Calculations on RbKCaH4 (#107) with SevenNet-l3i5 (machine-learned potential) yield a volume of 20.8 Å^3/atom. With WC, we obtain for tetragonal cesium superoxide a volume of 22.0 Å^3/atom. Measurements on CsO2 (I4/mmm) find a volume of 24.55 Å³/atom (diffraction). With DFT-PBEsol, we obtain for Cd2CuInSe4 (Cm) a volume of 26.0 Å^3/atom. With PET-OMAD-S (machine-learned potential), we obtain for ordered Ga0.4Al0.6N (#160) (under biaxial strain of -2.4% in the (0001) plane) a volume of 10.4 Å^3/atom. Calculations on InGa3N2As2 (#156) with HISS yield a volume of 17.4 Å^3/atom. Calculations on VRh (P2/m) (-1% biaxial strain in the (001) plane) with r2SCAN+SOC yield a volume of 13.2 Å^3/atom. Experimentally, unstrained VRh (P4/mmm) has a volume of 13.58 Å³/atom (diffraction). With GFN1-xTB (tight binding), we obtain for SnSi7 (R3) (+4.5% biaxial strain in the (0001) plane) a volume of 21.8 Å^3/atom. Calculations on BaPdAlGa (R3m) with PET-MAD-S 1.6 (machine-learned potential) yield a volume of 25.2 Å^3/atom. With DFT-r2SCAN, we obtain for Ni2PdSe4 (#65) a volume of 18.0 Å^3/atom. With DFT-r2SCAN, we obtain for Au2CdGeS3Te (#8) a volume of 24.9 Å^3/atom. With DFT-PBEsol, we obtain for Ga3AlSb2As2 (#38) a volume of 25.6 Å^3/atom. Calculations on Pb2CdTeO6 (Fm-3m) with MACE-MPA-0 (machine-learned potential) yield a volume of 14.6 Å^3/atom. With DFT-r2SCAN, we obtain for Na2HfTeO6 (#148) a volume of 11.9 Å^3/atom. Calculations on LaZnSn2Si (#107) with r2SCAN+SOC yield a volume of 24.0 Å^3/atom. Calculations on CuAgHgSiTe4 (#82) with DFT (LDA) yield a volume of 28.0 Å^3/atom. With r2SCAN+D3(BJ)-ATM, we obtain for CaInAsO (P63mc) a volume of 21.0 Å^3/atom. Calculations on InScAl3N5 (#160) (+1.2% [0001] uniaxial strain) with DFT-PBEsol yield a volume of 12.3 Å^3/atom. With DFT-PBEsol, we obtain for ordered Ta0.5Nb0.5P (#25) a volume of 15.5 Å^3/atom. With HISS+SOC, we obtain for Sc3Se2S2 (#12) a volume of 21.1 Å^3/atom. With DFT-PBEsol, we obtain for Ca2AuN (R3m) a volume of 19.5 Å^3/atom. As measured, Ca2AuN (Cmcm) has a volume of 19.89 Å³/atom (diffraction). Calculations on ordered Ba0.5Sr1.5Zn (#99) with HISS yield a volume of 40.6 Å^3/atom. Calculations on AgCu2Al2 (#156) with DFT-r2SCAN yield a volume of 15.0 Å^3/atom. Calculations on NbTiCN (#160) (under an applied pressure of 7.5 GPa) with optB88-vdW yield a volume of 10.2 Å^3/atom. With DFT-HSE06, we obtain for NiLuZn (#189) a volume of 17.3 Å^3/atom.